Computed values

With SCC-DFTB (tight binding), we obtain for silicon clathrate VIII (under 0.5 GPa) a V/N of 22.2 A^3/atom. In experiments on Si (Fd-3m) at ambient pressure, the volume is 20.02 Å³/atom (diffraction).
Calculations on trigonal In₅GaP₆ (P3m1, trigonal) with PET-OMat-S+D3(BJ) (machine-learned potential) yield a V/N of 24.7 A^3/atom.
With rVV10, we obtain for Ba2BiTaO6 (Pmm2) (on the lattice of Pb2BiTaO6) a theoretical Eg^dir of 2.216 eV. Experiment gives Ba2BiTaO6 (R-3) a band gap of 3.2 eV (film, 40 nm, optical absorption).
With optB88-vdW, we obtain for orthorhombic NbZrTi₂Si₈ (Amm2, orthorhombic) a D(E) averaged from about 0.4 eV below to about 0.4 eV above EF of 0.348 states/eV per atom.
With PBE+U, we obtain for Ca3Fe2W2O12 (Pm) a magnetic moment of 0.00 μB per atom.
With DFT (PBEsol), we obtain for MnP-type nickel monosilicide (Pnma, orthorhombic) a V/N of 11.8 A^3/atom. As measured, NiSi (Pnma) has a volume of 12.09 Å³/atom (diffraction).
Calculations on orthorhombic RuW₂NbO₈ (Cmmm, orthorhombic) (under 6 GPa) with DFT (PBEsol) yield a length of lattice vector a of 6.818 Å, a lattice parameter b of 6.864 Å, a c of 5.541 Å, a density ρ of 8.832 g/cm3, a mean nearest-neighbor separation of 1.959 Å and a minimum first-shell coordination distance d_min of Ru of 1.927 Å.
With DFT (PBEsol), we obtain for w-boron nitride (uniaxial [11-20] strain of -1%) a lowest ω_opt(Γ) (< 0 if imaginary) of 468.0 1/cm and an ε∞ (isotropic average) of 4.640. In the lab, unstrained BN (cubic, F-43m) shows an electronic permittivity of 4.5 (300 K).
With DFT (PBEsol), we obtain for rhombohedral Au₃AsS₃ (R3c, rhombohedral) a bulk modulus B0 of 36 GPa.
Calculations on trigonal Co₃PdPt₂ (P3m1, trigonal) (in the unit cell of Co₃PdNi₂) with revPBE yield a D(E) averaged from about 0.2 eV below to about 0.2 eV above EF of 0.870 states/eV per atom, a spin polarization P close to the Fermi level of -58.00 % and a largest atomic spin magnetic moment of 1.864 μ_B.
With DFT (PBE), we obtain for cubic Tl₂AgTiF₆ (Fm-3m, cubic) (remark: doubtful: the cells may be in different spin or electronic states, so their differences needn't come from the stated change) a V/N of 18.7 A^3/atom.
With SevenNet-0 (machine-learned potential), we obtain for Li2TaNbO6 (C2) (+1.5% biaxial strain in the (001) plane) a V/N of 12.9 A^3/atom.